First-principles data

grossite (monocalcium dialuminate) / r2SCAN meta-GGA / atomic volume: 12.4 Å^3/atom [lab value: volume 12.32 Å³/atom (diffraction)]
bcc elemental sodium / r2SCAN+D4 / atomic volume: 37.6 Å^3/atom [lab value: volume 37.71 Å³/atom (5 K, diffraction)]
cubic boron monoarsenide [F-43m] / vdW-DF3-opt2 / atomic volume: 13.7 Å^3/atom [lab value: volume 13.63 Å³/atom (diffraction)]
rutile zinc(II) fluoride [P42/mnm] / rVV10 / atomic volume: 12.1 Å^3/atom [lab value: volume 11.55 Å³/atom (diffraction)]
cubic barium difluoride / r2SCAN+rVV10 / atomic volume: 19.5 Å^3/atom [lab value: volume 19.86 Å³/atom (diffraction)]
ZnBr2 [I41/acd] / revTPSS (remark: it relaxed far from the starting structure) / atomic volume: 37.7 Å^3/atom [lab value: volume 29.42 Å³/atom (diffraction)]
defect chalcopyrite mercury indium selenide / rev-vdW-DF2 / atomic volume: 29.0 Å^3/atom [lab value: volume 28.00 Å³/atom (diffraction)]
inverse spinel diiron nickel tetraoxide [Imma] / r2SCAN meta-GGA / atomic volume: 10.2 Å^3/atom